Simulation summary

Hf₄CoNi [I422] by DFT (r2SCAN) → V/N 17.9 Å^3/atom
V₅Pd [C2/m] by DFT (PBE) → V/N 13.7 Å^3/atom
LuTeF₇ [P1̄] by r2SCAN+D4 → V/N 14.1 Å^3/atom
CsNiO [Cmcm] by DFT (r2SCAN) → V/N 25.1 Å^3/atom
BaPtO₂ [Cmcm] by hybrid DFT (HSE06) → V/N 19.3 Å^3/atom
ThC₂Cl₂ [Pmmn] by r2SCAN+rVV10 → V/N 20.8 Å^3/atom
Fe₃Ga₃O₆(BO₃)₂ [P2₁/m] by DFT (r2SCAN) → V/N 10.2 Å^3/atom
NaBeP [P4/nmm] by DFT (r2SCAN) → V/N 15.7 Å^3/atom
HfTaOs₂ [Fm3̄m] by DFT (PBE) → V/N 16.7 Å^3/atom
K₂Sr₂NCl₃ [R3̄m] by DFT (r2SCAN) → V/N 26.1 Å^3/atom
NaFeS₂ [Cmce] by DFT (r2SCAN) → V/N 22.6 Å^3/atom; vs observed: NaFeS2 (I222): volume = 22.84 Å³/atom (diffraction)
Ca(N3)2 [P-1] by DFT (r2SCAN) → V/N 18.0 Å^3/atom
Rb₂MnBr₄ [I4/mmm] by r2SCAN+U → V/N 35.0 Å^3/atom
BaRu₂O₆ [P6₃/mmc] by DFT (r2SCAN) → V/N 14.4 Å^3/atom
Na3MoCl6 [P-31c] by r2SCAN+U+rVV10 → V/N 24.4 Å^3/atom; vs observed: volume = 25.05 Å³/atom (293 K, diffraction)
NaCaP [F-43m] by DFT (r2SCAN) → V/N 25.6 Å^3/atom
Na₃SbO₄ (trisodium antimonate) [P2/c] by hybrid DFT (HSE06) → V/N 12.2 Å^3/atom; vs observed: volume = 12.21 Å³/atom (diffraction)
V₂O₅ (vanadia) [P2₁/m] by r2SCAN+rVV10 → V/N 12.9 Å^3/atom; vs observed: V2O5 (Pmmn): volume = 12.65 Å³/atom (diffraction)
Ac₂TiMoO₆ [P2₁/c] by r2SCAN+U → V/N 13.6 Å^3/atom
MnCoB [Pnma] by DFT (r2SCAN) → V/N 9.5 Å^3/atom
IrAs₃ (iridium triarsenide) [Im3̄] by DFT (PBE) → V/N 19.8 Å^3/atom; vs observed: volume = 18.97 Å³/atom (diffraction)
Ti₂Nb [I4/mmm] by DFT (PBE) → V/N 17.5 Å^3/atom
Ti2CrSi6 [P2221], no spin by DFT (r2SCAN) → V/N 13.1 Å^3/atom
rock-salt lithium bromide [Fm3̄m] by r2SCAN+U → V/N 20.6 Å^3/atom; vs observed: volume = 20.81 Å³/atom (diffraction)